With r2SCAN, we obtain for tetragonal LaFe2Ge2 [I4/mmm] (+1.6% [100] uniaxial strain) a lattice parameter c of 10.05 Å, a density ρ of 7.611 g/cm3, a mean nearest-neighbour distance of 2.502 Å, a minimum first-shell coordination distance d_min of Fe of 2.321 Å, a distance from iron to the furthest atom in its first coordination sphere of 2.338 Å and an average lateral strain of -0.492 %. In the lab, unstrained LaFe2Ge2 (CeAl2Ga2 type, I4/mmm) shows a = 4.11, c = 10.581 Å.
With HSE06, we obtain for InGaZnO4 [R3m] (at 16 GPa) a calculated bandgap of 3.3 eV. In experiments on InGaZnO4 (phase not stated) at ambient pressure, the band gap is 3.4 eV.
With PBEsol, we obtain for rhombohedral In4Si3GeO14 [R-3m] a directionally averaged hole effective mass (harmonic mean) of 3.096 mₑ, a G_Hill of 96.88 GPa, a Hill Young's modulus E_H of 255.3 GPa, a frequency of the highest optical mode at Γ in the computed cell of 838.4 cm-1, an energy relative to the composition-weighted average of In2Si2O7 and In2Ge2O7 in their Fd-3m forms of -2.224 meV per atom and a Poisson's ratio from the Hill-averaged bulk and shear moduli of 0.318.
With LDA, we obtain for orthorhombic Ti2Cr [Cmcm] (ε_biax = -1.5% in the (001) plane) a DOS within ~0.2 eV of E_F of 1.322 states/eV per atom.
Calculations on hexagonal ZnP2 [P63/mmc] with BEEF-vdW yield a lowest optical phonon frequency at Γ (imaginary shown as negative) of -26.16 cm-1.
With r2SCAN, we obtain for rhombohedral ordered MgS0.5Te0.5 [R-3m] an atomic volume of 22 Å^3/atom.
With optB88-vdW, we obtain for orthorhombic Rb2PdF3Br [Amm2] an atomic volume of 23 Å^3/atom.
Calculations on tetragonal LaScCuSi2 [I-4m2] with PBEsol (remark: without LO-TO splitting) yield a highest phonon wavenumber at q = 0 (without LO–TO splitting) of 386 cm-1.
Calculations on tetragonal SrGaScS4 [P4/nbm] (in the unit cell of SrGaAlS4) with r2SCAN yield a lowest optical phonon frequency at Γ (imaginary shown as negative) of 52.03 cm-1, an average high-frequency dielectric constant of 5.087, a polarization-averaged long-wavelength refractive index of 2.255 and an optical anisotropy Δn (n_e − n_o) of 0.170.
Calculations on rhombohedral Sc2OSeF2 [R-3m] with PBEsol yield an elastic modulus C13 of 78.91 GPa, an elastic modulus C33 of 214.5 GPa, an elastic modulus C44 of 70.13 GPa, a Poisson's ratio from the Hill-averaged bulk and shear moduli of 0.316, a longitudinal wave velocity of the polycrystalline aggregate of 6.527 km/s and a v_t (polycrystal) of 3.383 km/s.
With r2SCAN, we obtain for orthorhombic ScTaN2O [Pmc21] a lowest optical phonon frequency at Γ (imaginary shown as negative) of 101.5 cm-1, an average high-frequency dielectric constant of 7.888 and a polarization-averaged long-wavelength refractive index of 2.808.
With r2SCAN, we obtain for rhombohedral Sc2ZnSiO6 [R3] (remark: without LO-TO splitting) a highest phonon wavenumber at q = 0 (without LO–TO splitting) of 720 cm-1.
With HSE06, we obtain for monoclinic PbBrI [P21/m] a calculated minimum direct energy gap of 3.186 eV.
Calculations on D022 MoNi3 with MACE-MPA-0 (machine-learned potential) yield an elastic modulus C44 of 136.8 GPa, a Poisson's ratio from the Hill-averaged bulk and shear moduli of 0.319, a longitudinal wave velocity of the polycrystalline aggregate of 6.470 km/s, a v_t (polycrystal) of 3.334 km/s and a θ_D from elastic constants of 485.4 K.
Calculations on monoclinic SrCa5Se6 [C2/m] with PBEsol (remark: without LO-TO splitting) yield a highest phonon wavenumber at q = 0 (without LO–TO splitting) of 243 cm-1.
With r2SCAN, we obtain for tetragonal Pb2Fe2OS2F2 [I4/mmm] (at p = 4 GPa) a cell length a of 3.957 Å, a lattice parameter c of 18.14 Å, a density ρ of 7.535 g/cm3, a mean nearest-neighbour distance of 2.340 Å, a minimum first-shell coordination distance d_min of Fe of 1.978 Å and a distance from iron to the furthest atom in its first coordination sphere of 1.978 Å.
With LDA, we obtain for wurtzite BP [P63mc] (+1.6% uniaxial strain along [11-20], other dimensions held) a calculated minimum direct energy gap of 2.535 eV. In experiments on BP (F-43m), the smallest direct gap is 4.25 eV (film, photo- and electroreflectance).
With rVV10, we obtain for Mo2SSeTe2 [R3m] (+1.2% biaxial strain in the (0001) plane) (remark: without LO-TO splitting) a highest phonon wavenumber at q = 0 (without LO–TO splitting) of 378 cm-1.
With HSE06, we obtain for tetragonal MoPd4 [I4/m] (ε_biax = +2% in the (001) plane) an atomic volume of 15 Å^3/atom.
Calculations on tetragonal MgHgSn2P4 [I-4] (+1.6% [001] uniaxial strain) with vdW-DF-cx yield an atomic volume of 26 Å^3/atom.
Calculations on KAlS2 [C2] with PBEsol yield an ε_s of 8.
With LDA, we obtain for ZrSn3Se8 [P2/m] (remark: doubtful: it includes the strain energy of another functional's geometry) a formation enthalpy of -0.5 eV/atom.
Calculations on trigonal MgZn2Se3 [P3m1] with rSCAN yield a m_e* of 0.15 mₑ.
With r²SCAN+rVV10, we obtain for trigonal Ge6SSeTe4 [P3m1] (ε_biax = -3% in the (0001) plane) a cell length a of 3.946 Å, a lattice parameter c of 22.11 Å, a density ρ of 5.886 g/cm3, a mean nearest-neighbour distance of 2.694 Å, a minimum first-shell coordination distance d_min of Te of 2.748 Å and a distance from tellurium to the furthest atom in its first coordination sphere of 2.753 Å.
With r2SCAN, we obtain for tetragonal In2Al2P3As [P-4m2] (+1.5% [110] uniaxial strain) a calculated minimum direct energy gap of 1.502 eV.
Calculations on hexagonal NbAu3 [P63/mmc] (in the unit cell of NbPd3) with r²SCAN+SOC yield a DOS within ~0.2 eV of E_F of 0.999 states/eV per atom.
With PET-OMat-S (machine-learned potential), we obtain for InGaPSb [R3m] (+3.6% uniaxial strain along [0001]) an atomic volume of 29 Å^3/atom.
Calculations on orthorhombic BaMgS2 [Cmcm] with PBEsol yield a directionally averaged hole effective mass (harmonic mean) of 0.670 mₑ.
Calculations on trigonal Sr2TeCl2 [P-3m1] with WC yield a m_e* of 0.50 mₑ.
Calculations on monoclinic MgGe4O9 [C2] with HSE06 yield a calculated minimum direct energy gap of 4.890 eV.
With HSE06, we obtain for cubic Ti2NbCu [Fm-3m] an atomic volume of 16 Å^3/atom.
Calculations on triclinic LuScBiTe [P1] with optPBE-vdW yield a formation enthalpy of -0.9 eV/atom.